Within hybrid DFT (HSE06), CsZnInBr6 in No. 149 is found to have a calculated density of 3.847 g cm⁻³, a nearest-neighbor distance averaged over all atoms of 2.758 Å, an a of 6.907 Å, a c of 8.279 Å and a mean Br–neighbor distance (2 nearest neighbors) of 2.665 Å. Within r2SCAN+D3(BJ), silica in No. 20 (uniaxial strain ε = +1.5% along [001]) (remark: without LO-TO splitting) is found to have a highest optical phonon frequency at Γ of 1259 cm-1. In the lab, unstrained SiO2 (rutile (stishovite), P42/mnm) shows a highest zone-centre phonon of 967 cm⁻¹ (Raman scattering).